Calculated properties

Q: What does DFT-PBEsol give for AlGa<sub>3</sub>PSb<sub>3</sub> (P3m1, no. 156)?
A: The lowest zone-centre optic mode frequency (negative when imaginary) is 35.45 cm⁻¹.

Task: estimate the DFT-PBEsol result for the potassium silver rhenium chloride KAgReCl<sub>6</sub> (P312, no. 149).
Answer: maximum local spin moment 2.089 Bohr magnetons

As measured, YF3 (Pnma) has a volume of 11.96 Å³/atom (diffraction).
Task: estimate the DFT-PBEsol result for the yttrium fluoride YF<sub>3</sub> (Pm-3m, no. 221).
Answer: mean atomic volume 20.3 Å^3/atom

Task: estimate the DFT (r2SCAN) result for the neutral carbon interstitial in Ru-Co compound Ru<sub>3</sub>Co (P-6m2, no. 187) (cell size N<sub>atoms</sub> = 36) (remark: doubtful).
Answer: total spin magnetic moment of the cell 13.42 Bohr magnetons

Q: What does DFT (r2SCAN) give for a neutral Al vacancy in MgAg6Al (P4/mmm) (32-atom cell)?
A: The electronic DOS in a window of about ±0.4 eV centered on the Fermi energy is 0.281 states/eV per atom.

Q: What does DFT (r2SCAN) give for the (101) surface of barium strontium iron oxide BaSr<sub>2</sub>Fe<sub>2</sub>O<sub>6</sub> (I4/mmm, no. 139) (7.6 Å slab) (remark: not the ground state)?
A: The magnetic moment per atom is 0.91 μB/atom.

Q: What does HSE12s give for the (100) surface of nickel zinc arsenide Ni<sub>5</sub>Zn<sub>2</sub>As (I4/mmm, no. 139) (9.0 Å slab)?
A: The calculated E<sub>gap</sub> is 0.00 eV.

Q: What does r2SCAN+rVV10 give for Cd substituting for Sn (next to 3 Au and 1 Sb) in Au2Sn2Sb (Cmc21) (1 in 12) (remark: doubtful: it includes the strain energy of another functional's geometry)?
A: The substitution energy E<sub>sub</sub> is -0.17 eV.